Calculated properties

According to r2SCAN, CsRhS2 (R3m) has a volume of 23 Å³ per atom.

According to MS1, AlFeGe (#107) has a volume of 13 Å³ per atom.

At the PET-OMat-S (machine-learned potential) level, HfN4ScTi2 (#10) shows a volume of 11 Å³ per atom.

At the PBEsol level, SrCoRh4P2 (Immm) shows a volume of 15 Å³ per atom.

According to TPSS, Cr (Im-3m) (-1% biaxial strain in the (001) plane) has a volume of 11 Å³ per atom. In the lab, unstrained Cr (Im-3m) shows a volume of 11.99 Å³/atom (diffraction).

According to r2SCAN, YAu5Al2 (I4/mmm) has a volume of 18 Å³ per atom.

According to PET-OMat-S (machine-learned potential), Co2MnSn (#225) (uniaxially strained by +1% along [110]) has a volume of 13 Å³ per atom. Experimentally, unstrained Co2MnSn (Fm-3m) has a volume of 13.57 Å³/atom (diffraction).

According to GFN1-xTB (tight binding), AgCu7 (#187) has a volume of 16 Å³ per atom.

According to PBEsol, BiGeSe2Y4 (#74) (external pressure of 0.5 GPa) has a volume of 25 Å³ per atom.

According to r²SCAN+SOC, Al3Cd2MgSc6 (#12) has a volume of 21 Å³ per atom.

According to r2SCAN, In3Ni4SbSn2 (#156) (-3.6% isotropic strain within the (0001) plane) has a volume of 18 Å³ per atom.

According to r2SCAN, GaNi3 (#139) (uniaxially strained by -1.5% along [110]) has a volume of 11 Å³ per atom.

At the PET-OMat-S (machine-learned potential) level, Au5Ta (#123) (uniaxially strained by -1.5% along [100]) shows a volume of 18 Å³ per atom.

According to AM05, Au5In (#155) has a volume of 18 Å³ per atom.

At the vdW-DF-cx level, Ag2MgS3SeZr (#6) shows a volume of 21 Å³ per atom.

According to PBEsol, PtZn2Ge (P63/mmc) (-1.5% biaxial strain in the (0001) plane) has a volume of 15 Å³ per atom.